| Compound | Symmetry | System | Method | Remark | Result | observed |
|---|---|---|---|---|---|---|
| Ga2InAlP4 | P3m1 | P3m1 order with 20% unlike pairs | DFT-LDA | doubtful: it includes the strain energy of another functional's geometry | total energy minus that of the P3m1 configuration in which 40% of pairs are unlike -1.451 meV per atom | - |
| Mn3Ni2AgP3 | Amm2 | - | DFT (PBEsol) | - | net spin moment 0.71 μB per atom | - |
| NaV11O17 | Cm | - | PBE+U | - | a 10.50 angstrom; b-axis lattice constant 6.061 angstrom; cell length c 12.55 angstrom; lattice parameter β (conventional cell) 104.3 deg | - |
| CoIr2 | P-3m1 | +1% isotropic strain within the (0001) plane | PET-OMat-S (machine-learned potential) | - | cell volume per atom 13.7 Å³/atom | - |
| Ta2Co21B6 | Fm-3m | - | DFT (PBE) | - | crystallographic density D_x 9.525 g/cm^3; average nearest-neighbor distance ⟨d_NN⟩ 2.123 angstrom; a 10.51 angstrom; mean bond length between the Ta site and its 4 nearest neighbours 2.434 angstrom | - |
| Mg2TiGeO6 | R3 | uniaxially strained by +0.5% along [0001] | DFT-LDA | - | conduction-band effective mass 1.38 m_e | - |
| CsMoH3 | Pm-3m | - | LAK | doubtful | DOS near E_F (about ±0.2 eV) 0.126 states/eV per atom; spin polarization near the Fermi level 32.32 % | - |
| InTaO4 | Cmmm | -1% isotropic strain within the (100) plane | DFT (PBE) | - | a 6.859 angstrom; b-axis lattice constant 7.026 angstrom; cell length c 3.134 angstrom; crystallographic density D_x 7.910 g/cm^3; average nearest-neighbor distance ⟨d_NN⟩ 2.018 angstrom; min. In–1NN distance 2.138 angstrom | - |
| Pb7S4Se3 | R-3m | R-3m configuration, 14% heteroatomic pairs | DFT (PBE) | - | calculated lowest direct bandgap 0.435 eV | - |
| Ca2NbSnO6 | P4/mmm | - | SevenNet-l3i5 (machine-learned potential) | without LO-TO splitting | highest Γ-point phonon frequency 678 1/cm | - |
| Cu2ZnSnSe4 | Fmm2 | - | DFT (PBE) | - | cell volume per atom 24.0 Å³/atom | Cu2ZnSnSe4 (I-42m): volume = 22.93 Å³/atom (diffraction) |
| Fe3Co2Ni | P2/m | +2% isotropic strain within the (100) plane | DFT-LDA | - | DOS near E_F (about ±0.4 eV) 0.980 states/eV per atom; spin polarization near the Fermi level -64.18 %; maximum local spin moment 2.744 μ_B | - |
| YPd3Ge | P4mm | +1% isotropic strain within the (001) plane | DFT (PBE) | - | cell volume per atom 18.8 Å³/atom | - |
| MgZnGa4O8 | F-43m | -1.2% isotropic strain within the (110) plane | DFT (PBE) | doubtful | harmonic mean of the directional hole effective masses 2.241 m_e | - |
| α-Si3N4 | P31c | - | revPBE | - | calculated lowest direct bandgap 4.837 eV | optical gap = 5.6 eV (powder, diffuse reflectance edge) |
| TaHfSi | P3212 | - | DFT (PBE) | - | ΔH_f -0.29 eV atom⁻¹ | - |
| WGeSi | Ibam | +2.4% uniaxial strain along [010], other dimensions held | r2SCAN meta-GGA | - | DOS near E_F (about ±0.4 eV) 0.156 states/eV per atom; elastic strain energy 10.58 meV per atom; uniaxial stress (tension positive) 9.774 GPa | - |
| CdNi2O4 | Fd-3m | ferromagnetic | WC | doubtful: it includes the strain energy of another functional's geometry | ΔH_f -0.95 eV atom⁻¹ | - |
| Ge | Ia-3 | - | Tersoff (force field) | - | cell volume per atom 21.0 Å³/atom | Ge (Fd-3m): volume = 22.64 Å³/atom (298 K, diffraction) |
| Sb2SSeI2 | - | freestanding sheet, biaxial in-plane strain ε = -3% | PBE+D3(BJ) | - | elastic strain energy 5.722 meV per atom; average in-plane stress (tensile positive) -1.128 N/m | - |
| rock salt NbC | Fm-3m | biaxially strained by -2.4% in the (001) plane, cell otherwise fixed | PET-OMat-S (machine-learned potential) | - | lowest q = 0 optical phonon frequency ν_opt (minus sign if imaginary) 483.8 1/cm | - |
| HfGeO4 | Cmmm | - | PET-OMat-S (machine-learned potential) | - | K_0 206 GPa | HfGeO4 (I41/a): bulk modulus = 242 GPa |
| Al4P2AsSb | P-42m | - | DFT (PBEsol) | - | K_0 73 GPa | - |
| Cs2AgBiF6 | Fm-3m | - | r2SCAN meta-GGA | - | harmonic mean of the directional hole effective masses 0.831 m_e | - |
| rock salt YN | Fm-3m | - | r2SCAN meta-GGA | - | ΔH_f -2.03 eV atom⁻¹ | formation enthalpy = -299.2 kJ/mol, or -1.551 eV/atom (cubic, 298 K) |
| ZrMoSiGe | Pmmm | at 12 GPa | r2SCAN meta-GGA | - | cell volume per atom 15.4 Å³/atom | - |
| inverse perovskite LiBaF3 | - | - | DFT-LDA | - | calculated E_gap 6.60 eV | optical gap = 10.08 eV (single crystal, VUV absorption edge) |
| CdZnSeTe | R3m | biaxially strained by +1.6% in the (0001) plane, cell otherwise fixed | HSE06@PBE | - | calculated E_gap 1.29 eV | - |
| cubic SrTiO3 | Pm-3m | +0.8% isotropic strain within the (001) plane | DFT-LDA | without LO-TO splitting | highest Γ-point phonon frequency 561 1/cm | unstrained SrTiO3 (cubic perovskite, Pm-3m): highest zone-centre phonon = 544 cm⁻¹ (single crystal, 300 K, infrared ellipsometry) |
| NiAs-type MoN | P63/mmc | shear strain of +1.5% between the [0001] and [11-20] directions | DFT (PBE) | doubtful: the run may have ended in a false, metastable or unconverged electronic or spin state | DOS near E_F (about ±0.2 eV) 0.471 states/eV per atom; average electron speed at the Fermi level 7.863 10⁵ m/s | - |
| alpha-NaS | - | biaxially strained by +2% in the (0001) plane, cell otherwise fixed | HSE06@PBE | - | calculated E_gap 1.94 eV | - |
| In3Sc2AlN6 | P31m | - | PET-OMat-S (machine-learned potential) | - | K_0 136 GPa | - |